Simulation summary

## ordered SrCaSi0.5Ge0.5(100) (space group Pmn21), 4.9 Å thick film
DFT-PBEsol results
average nearest-neighbour interatomic distance: 2.933 angstrom
slab thickness between the outermost nuclei: 3.018 angstrom
shortest interatomic distance: 2.877 angstrom

## CdZnSeTe (space group R3m)
DFT-PBE results
length of lattice vector a: 4.349 angstrom
lattice parameter c: 21.61 angstrom

## Ru2LaAs2 (space group I4/mmm), neutral interstitial Ru (Ru_{i}), 25-site supercell, all Δμ = 0 relative to the elemental phases
DFT-r2SCAN results
defect formation enthalpy ΔHf: 1.92 eV

## KCrAs2S7 (space group C2)
PBEsol0 results
total magnetic moment per atom: 0.27 μB/atom

## ordered Si0.75Ge0.25PBr (space group C2)
DFT (LDA) results
remark: doubtful: it relaxed to a cell whose proportions differ from the given one's by over 8%
formation energy per atom: -0.13 eV atom⁻¹

## AuAgNa6O2 (space group Fm-3m)
BLYP+D3(BJ) results
formation energy per atom: -1.10 eV atom⁻¹

## BC8 elemental silicon(110), 7.1 Å slab, dangling bonds saturated with H
DFT-PBEsol results
calculated minimum direct energy gap: 1.074 eV
experiment: bulk Si (Ia-3): band gap = 0.03 eV (far-infrared transmission)

## NbHf5C6 (space group P-3m1), Sn incorporated on the Nb sublattice (Sn_{Nb}), substitution level 1/4
r2SCAN+D3(BJ) results
substitutional energy: 5.42 eV